Simulation summary

crystal	space group	system	method	remark	highest optical phonon frequency at Γ [cm⁻¹]	observed
Al4B4N4As3P	P-6m2	+3% biaxial strain in the (0001) plane	PBE+D3(BJ)	without LO-TO splitting	892	-
Cu6InSn	Pmm2	-	PET-OMat-S (machine-learned potential)	without LO-TO splitting	227	-
Ti7Ag3Al4	#99	-	EAM (force field)	without LO-TO splitting	282	-
wurtzite MgO	P63mc	+2% biaxial strain in the (11-20) plane	PBEsol	without LO-TO splitting	518	unstrained MgO (rocksalt, Fm-3m): highest zone-centre phonon 396 cm⁻¹ (single crystal, 300 K, infrared spectroscopic ellipsometry)
B2 NiGa	#221	-	PBE	without LO-TO splitting	198	-
HfZrGeSnO8	#82	-	SevenNet-0+D3(BJ) (machine-learned potential)	without LO-TO splitting	713	-
ZnSnSe2	#6	-	MACE-MPA-0 (machine-learned potential)	without LO-TO splitting	185	-
W3MoS8	P-6m2	-3% biaxial strain in the (0001) plane	PBE+D3(BJ)	without LO-TO splitting	478	-
LuIn2GaO6	#146	-	MACE-MPA-0+D3(BJ) (machine-learned potential)	without LO-TO splitting	605	-
LiScS2	R-3m	-1% biaxial strain in the (0001) plane	PET-OMAD-S+D3(BJ) (machine-learned potential)	without LO-TO splitting	385	-
AlB2-type ZrB2	-	-	PW91	without LO-TO splitting	780	-
Zn2SSe	#156	-	SevenNet-0 (machine-learned potential)	without LO-TO splitting	261	-